Simulation summary

SnNS3 (R-3) / vdW-DF-cx / density of states within about 0.2 eV of the Fermi level: 0.242 states/eV per atom
Ta2Co8NiGa (P3m1) / TM / net magnetic moment: 0.6 μB/atom
CaFe<sub>2</sub>Si<sub>2</sub> (I4/mmm, No. 139) / PBEsol+SOC / density of states within about 0.2 eV of the Fermi level: 0.856 states/eV per atom / largest spin moment on one atom: 0.732 μB / largest orbital moment on one atom, in size: 0.020 μB
MgSn<sub>5</sub>O<sub>6</sub> (P4mm, No. 99), (001) biaxial strain, ε = -1% / r²SCAN / mean electron effective mass: 0.37 m_e
MgLa2HfO6 (R3) / SevenNet-l3i5 (machine-learned potential) / lowest optical phonon at the zone centre (negative if imaginary): 53.44 cm⁻¹
C<sub>28</sub>H<sub>20</sub>N<sub>2</sub>O<sub>4</sub> (C2/c, No. 15) / r²SCAN+D3(BJ) / shortest distance from N to its first shell of neighbours: 1.382 Å / longest distance from N to its first shell of neighbours: 1.448 Å
gahnite (zinc aluminate) / r²SCAN / volume: 9 Å³/atom; vs experiment: volume = 9.44 Å³/atom (diffraction)
La<sub>6</sub>SnPb<sub>2</sub> (Amm2, No. 38), using the La<sub>6</sub>GePb<sub>2</sub> cell parameters / HSE06 / density of states within about 0.2 eV of the Fermi level: 0.728 states/eV per atom
Pd<sub>2</sub>CoNiGe<sub>2</sub> (P-4m2, No. 115) / LDA (remark: doubtful: it includes the strain energy of another functional's geometry) / formation energy: -0.4 eV/atom
Hf<sub>2</sub>Ru<sub>3</sub>N<sub>5</sub> (I4/mmm, No. 139), using the Hf<sub>2</sub>Ti<sub>3</sub>N<sub>5</sub> cell parameters / LDA (remark: doubtful: the result may have an error that comes from the set-up or the analysis) / largest spin moment on one atom: 0.632 μB
AgCoS2 (P63/mmc) / PBEsol / theoretical smallest direct gap: 0.601 eV
BeHg<sub>5</sub>S<sub>4</sub>Te<sub>2</sub> (P3m1, No. 156), using the BeCd<sub>5</sub>S<sub>4</sub>Te<sub>2</sub> cell parameters / HSE06 / theoretical band gap: 0.0 eV
CaCr<sub>2</sub>O<sub>5</sub> (P2<sub>1</sub>/m, No. 11), using the SrCr<sub>2</sub>O<sub>5</sub> cell parameters / r²SCAN / largest spin moment on one atom: 1.633 μB
Ti<sub>3</sub>Cu<sub>2</sub>In<sub>3</sub> (P-62m, No. 189) / HSE06 / density of states within about 0.2 eV of the Fermi level: 0.375 states/eV per atom / spin polarisation near the Fermi level: -78.31 % / largest spin moment on one atom: 0.303 μB
NbRh<sub>4</sub>Al<sub>5</sub> (P4/mmm, No. 123) / PET-OMAD-S (machine-learned potential) / volume: 14 Å³/atom
RbSbTe<sub>2</sub> (R3m, No. 160) / r²SCAN / mean electron effective mass: 0.16 m_e
RbCrF<sub>3</sub> (C2/m, No. 12) / HSE06 / mean distance from the F site to its first shell of neighbours: 2.072 Å
HgGaAlSe<sub>3</sub>Te (P1, No. 1) / MS0 / theoretical smallest direct gap: 1.529 eV
CoNi<sub>2</sub> (P-3m1, No. 164) / WC / formation energy: 0.0 eV/atom
Mn<sub>5</sub>Fe<sub>4</sub>Rh (P4/mmm, No. 123) / optPBE-vdW / formation energy: 0.1 eV/atom
Cd3Zn3SeTe5 (P2/m), at 1.5 GPa / HSE06 / density of states within about 0.4 eV of the Fermi level: 0.210 states/eV per atom
PdPtAuZn (I4/mmm, No. 139) / PET-OMAD-S (machine-learned potential) / bulk modulus: 182 GPa
CaLaZn (I4mm, No. 107) / PBEsol / elastic Debye temperature: 229.7 K
HfSe2 (Pa-3) / optPBE-vdW / formation energy: -1.1 eV/atom